Crystal & Symmetry & System & Method & Calculated band gap [eV] & observed \\
\hline
BiSbSTe2 & R3m & - & HSE06@PBE & 0.19 & - \\
AsSbSeTe2 & - & two-dimensional structure & DFT (LDA) & 0.34 & - \\
cubic perovskite PbMoO3 & Pm-3m & constrained to the BaMoO3 lattice & DFT-r2SCAN & 0.00 & - \\
vanadium dichloride & C2/m & (001)-plane biaxial strain: -3% & DFT (LDA) & 0.93 & - \\
Sn6SiO8 & P63mc & - & DFT-HSE06 & 2.42 & - \\
In3AlP3As & P3m1 & - & rSCAN & 1.08 & - \\
Mo2Se3Te & P3m1 & -0.75% biaxial strain in the (0001) plane & HSE06@PBE & 1.02 & Mo2Se3Te (alloy, P63/mmc): optical gap = 1.42 eV (1 layer, photoluminescence peak) \\
CaCuP & P63/mmc & - & optB88-vdW & 0.00 & CaCuP (hexagonal, planar Cu-P sheets, P63/mmc): band gap = 0.9 eV (film, optical transmission and reflection) \\
HfTiVN3 & P3m1 & -1.6% biaxial strain in the (10-10) plane & WC & 0.00 & - \\
Cd2SeTe & R-3m & -1.2% uniaxial strain along [0001] & revPBE+D3(BJ) & 0.00 & - \\
InGaAlN3 & Cmc21 & at a pressure of 5 GPa & HSE06@PBE & 2.74 & - \\
Ruddlesden–Popper Li2SrNb2O7 & Cmcm & (001)-plane biaxial strain: +0.75% & vdW-DF2 & 1.75 & - \\
CdZnS2 & R3m & -1% biaxial strain in the (10-10) plane & DFT-PBE & 1.41 & - \\
H2Sb2HfO6 & P-3m1 & - & HSE06@PBE & 4.61 & - \\
Pb3Hg3STe5 & Pmmm & on the lattice of Pb3Sn3STe5 & DFT-PBE & 0.00 & - \\
barium hydride & Pnma & uniaxial strain ε = +1.2% along [100] & GLLB-SC & 5.50 & - \\
Hf2ZrNbO8 & C222 & - & DFT-PBE & 0.00 & - \\
platinum(IV) sulfide & Fd-3m & constrained to the SnS2 lattice & HSE06@PBE & 1.86 & unstrained PtS2 (P-3m1): band gap = 0.95 eV \\
Cd4SSeTe2 & P3m1 & - & MS2 & 0.35 & - \\
alpha-Ga2O3 & R-3c & on the lattice of V2O3 & DFT-PBEsol & 2.80 & unstrained Ga2O3 (α, corundum, R-3c): band gap = 5.1 eV \\
KAlSTe & Pmm2 & - & DFT-PBE & 0.00 & - \\
Cd5PbS6 & Cm & constrained to the Cd5HgS6 lattice & PBE0@PBE & 2.51 & - \\
Be4HfTi3Si4 & P2/m & sheared by +1.5% between the [010] and [001] axes & DFT-PBEsol & 0.00 & - \\
GeSe & - & sheet & DFT-HSE06 & 1.28 & - \\
Er2CuAl3 & R-3m & uniaxial strain ε = -1.6% along [0001] & DFT (LDA) & 0.00 & - \\
K3LaBr6 & Fm-3m & - & DFT-r2SCAN & 4.48 & - \\
Mo4SSeTe6 & Pm & uniaxial strain ε = +0.5% along [010] & HSE06@PBE & 0.87 & - \\
TiMoS4 & P-6m2 & +3% (0001) biaxial strain, out-of-plane dimension fixed & PBE+D3(BJ) & 0.00 & - \\
aluminum arsenide & - & +1.5% axial strain along [111] at fixed cross-section & GW (G₀W₀@PBE) & 1.99 & unstrained AlAs (zinc blende, F-43m): band gap = 2.2 eV (300 K) \\
VNi3Te8 & - & sheet, +2.25% biaxial strain in its plane & DFT-PBEsol & 0.00 & - \\
VSnS4 & C2/m & - & DFT-HSE06 & 0.00 & - \\
Cr4MoN5 & R-3m & - & DFT-r2SCAN & 0.00 & - \\